{"compound": "Al3In", "space_group": "Pm-3m", "system": "+1.5% biaxial strain in the (111) plane, other dimensions held", "method": "DFT-LDA", "remark": "without LO-TO splitting", "ω_max(Γ) [cm^-1]": 236}
{"compound": "BN", "space_group": "P-6m2", "method": "rev-vdW-DF2", "remark": "without LO-TO splitting", "ω_max(Γ) [cm^-1]": 1345, "measured": "BN (hexagonal, P63/mmc): highest zone-centre phonon 1370 cm⁻¹ (Lorentz oscillator parameters from literature infrared data)"}
{"compound": "ClMg2P", "space_group": "P-6m2", "method": "PBE+D4", "remark": "doubtful; without LO-TO splitting", "ω_max(Γ) [cm^-1]": 354}
{"compound": "NaLiSe2", "space_group": "P63/mmc", "method": "DFT (PBEsol)", "remark": "without LO-TO splitting", "ω_max(Γ) [cm^-1]": 254}